Q: What does r²SCAN+rVV10 give for the calcium magnesium tin sulfide Ca2MgSn2S5 (R-3m, No. 166)?
A: The bulk modulus is 65 GPa.

Q: What does r²SCAN give for Hf2N2Po (I4/mmm)?
A: The bulk modulus is 103 GPa.

Task: estimate the r²SCAN result for Mo4CdPbB4 (I-42m).
Answer: bulk modulus 161 GPa

Q: What does r²SCAN give for Cr3PtN (P-1)?
A: The bulk modulus is 160 GPa.

Q: What does r²SCAN+rVV10 give for SrSn2As2 (R-3m)?
A: The bulk modulus is 48 GPa.

Q: What does r²SCAN give for intermetallic Ti4CoGa (P4/mcc, No. 124) (no spin)?
A: The bulk modulus is 131 GPa.

Q: What does r²SCAN give for the magnesium hafnium carbide Mg2Hf2C (P-3m1, No. 164)?
A: The bulk modulus is 85 GPa.

Q: What does r²SCAN give for FeCoSi2 (P21)?
A: The bulk modulus is 230 GPa.

Task: estimate the r²SCAN result for PdTi8As4Te8 (P3m1, No. 156).
Answer: bulk modulus 53 GPa

Q: What does r²SCAN give for the barium gallium rhodium selenide Ba2GaRhSe5 (P-1, No. 2)?
A: The bulk modulus is 34 GPa.

Task: estimate the r²SCAN result for DyYGaAlO6 (P-1, No. 2).
Answer: bulk modulus 208 GPa

Q: What does r²SCAN give for AgVMoTeO8 (P-1)?
A: The bulk modulus is 23 GPa.

Q: What does r²SCAN+rVV10 give for the potassium gallium sulfide K7Ga9S16 (P-1, No. 2)?
A: The bulk modulus is 33 GPa.

Task: estimate the r²SCAN result for the lanthanum indium oxide La3InO6 (Ia-3, No. 206).
Answer: bulk modulus 122 GPa

Task: estimate the r²SCAN+rVV10 result for ZnSnSbAs (Cc, No. 9).
Answer: bulk modulus 57 GPa

Task: estimate the r²SCAN result for ScAlSF4 (P4/mmm, No. 123).
Answer: bulk modulus 117 GPa

Task: estimate the r²SCAN result for the thallium rhodium oxide TlRh3O6 (Cmcm, No. 63).
Answer: bulk modulus 60 GPa

Task: estimate the r²SCAN+U result for cubic Na2WO4.
Answer: bulk modulus 60 GPa

Q: What does r²SCAN give for CaPt3O6 (Cmmm)?
A: The bulk modulus is 208 GPa.

Task: estimate the r²SCAN result for RbLa3Hf4Sb2Te2O24 (P-3, No. 147).
Answer: bulk modulus 89 GPa

Task: estimate the r²SCAN result for the yttrium oxide Y2O3 (R-3c, No. 167).
Answer: bulk modulus 148 GPa
In experiments on Y2O3 (C-type cubic bixbyite, Ia-3), the bulk modulus is 147 GPa (powder, high-pressure XRD).

Q: What does r²SCAN give for intermetallic TiTa3Hg (P4/nmm, No. 129)?
A: The bulk modulus is 142 GPa.

Task: estimate the r²SCAN+rVV10 result for InSb2Se3S3 (P-31m, No. 162).
Answer: bulk modulus 31 GPa

Task: estimate the r²SCAN+rVV10 result for Sr14Sn3As12 (R3).
Answer: bulk modulus 43 GPa